Calculated properties

We ran r2SCAN meta-GGA on Fe(OH)₃ (Cc, monoclinic) and found that its cell volume per atom is 7.5 Å^3/atom. When ordered Zn₂NI₀.₅Cl₀.₅ (Pmn2₁, orthorhombic) is calculated with r2SCAN+rVV10, the magnetization M is 0.00 μB per atom. When Cs₃Ru₂Cl₉ (R3m, rhombohedral) is calculated with r2SCAN+U, the volumetric mass density is 3.78 g/cm³ and the E_compound − E_competing phases is 10 meV per atom. When NiPdTe (P4/nmm) is calculated with r2SCAN meta-GGA, the theoretical band-gap energy is 0.00 eV. We ran HSE06 hybrid DFT on Cs₂NaLaSb₂ (P-4m2, tetragonal) and found that its theoretical smallest direct band-gap energy Eg,dir is 2.03 eV. When ZrOSe (P-6m2, hexagonal) is calculated with HSE06+D3, the magnetization M is 0.00 μB per atom. When MnIr₂Ga₄ (I4₁/a, tetragonal) is calculated with r2SCAN meta-GGA, the magnetization M is 0.00 μB per atom. As measured, Ni3Se2 (R32) has a volume of 15.21 Å³/atom (diffraction). When rhombohedral Ni₃Se₂ (R32, rhombohedral) is calculated with r2SCAN+rVV10, the cell volume per atom is 14.7 Å^3/atom. We ran r2SCAN meta-GGA on KLaHf2S6 (C2/m) and found that its magnetization M is 0.00 μB per atom. We ran DFT (PBEsol) on Eu₃BiO₆ (R3, rhombohedral) and found that its PBEsol Eg of the non-f bands at the Hubbard-I valence is 3.4 eV. We ran DFT (PBE) on CoCl₂ (Pa-3, cubic) and found that its magnetization M is 0.00 μB per atom. We ran r2SCAN+rVV10 on AgRhP₂Se₆ (P2/c, monoclinic) and found that its cell volume per atom is 23.0 Å^3/atom. When Ag2FeCl4 (Cmmm) is calculated with r2SCAN+rVV10, the formation energy is -0.85 eV atom⁻¹. We ran r2SCAN+U on FeV₃O₉ (P6₃/m, hexagonal) and found that its magnetization M is 0.00 μB per atom. We ran r2SCAN meta-GGA on Sr₂LaSiCl₃ (P4/mmm, tetragonal) and found that its volumetric mass density is 3.33 g/cm³, its E_compound − E_competing phases is 112 meV per atom, its atomization energy per atom is 4.26 eV atom⁻¹ and its DOS at EF is 0.04 per eV per atom. When LaMnI (P-3m1, trigonal) (double counting: following, kelvin: 600) is calculated with PBEsol+DMFT at 600 K, paramagnetic, the paramagnetic DMFT band gap is 0.0 eV, the largest persistent on-site moment along one axis in the paramagnetic DMFT solution is 4.2 μB and the largest single-axis instantaneous local moment from dynamical mean-field theory is 4.31 μB.